{"formula": "Mo3SnS8", "case": "sheet", "xc": "PET-MAD-S 1.6 (machine-learned potential)", "remark": "doubtful: it includes the strain energy of another functional's geometry", "formation energy per atom [eV per atom]": -0.61}
{"formula": "columbium (Nb)", "case": "+0.75% biaxial strain in the (001) plane", "xc": "EAM (force field)", "volume [Å³ per atom]": 18.2, "measured": "unstrained Nb (Im-3m): volume 17.98 Å³/atom (diffraction)"}
{"formula": "MoS3SeW", "sg": "Cm", "case": "+4.5% shear strain between [001] and [010]", "xc": "PBE0@PBE", "theoretical band gap [eV]": 2.11}
{"formula": "tetragonal CsO2", "sg": "I4/mmm", "case": "+2% biaxial strain in the (001) plane", "xc": "r2SCAN meta-GGA", "remark": "doubtful", "shortest bond length from O to its first coordination sphere [Å]": 1.328, "first-shell O bond distance (max.) [Å]": 1.328}
{"formula": "BaO6Ru2Sr", "sg": "P4/mmm", "case": "-3% biaxial strain in the (001) plane", "xc": "DFT (PBE)", "DOS within ~0.2 eV of E_F [states/eV per atom]": 0.693, "total energy per atom referenced to zero strain [meV/atom]": 26.20, "direction-averaged in-plane stress σ_ip (positive for tension) [GPa]": -8.821}
{"formula": "pre-perovskite lead(II) titanate", "case": "+1% biaxial strain in the (001) plane", "xc": "DFT (PBEsol)", "volume [Å³ per atom]": 14.7, "measured": "unstrained PbTiO3 (I4/m): volume 14.65 Å³/atom (293 K, diffraction)"}
{"formula": "Cd3Te4Zn", "sg": "Cm", "case": "+3% biaxial strain in the (001) plane", "xc": "DFT-LDA", "hole effective mass (harmonic mean over directions) [mₑ]": 0.183, "total energy per atom referenced to zero strain [meV/atom]": 9.977, "direction-averaged in-plane stress σ_ip (positive for tension) [GPa]": 1.619}
{"formula": "B2 RuAl", "sg": "Pm-3m", "case": "+0.5% biaxial strain in the (111) plane", "xc": "DFT (PBE)", "volume [Å³ per atom]": 13.6, "measured": "unstrained RuAl (Pm-3m): volume 13.39 Å³/atom (diffraction)"}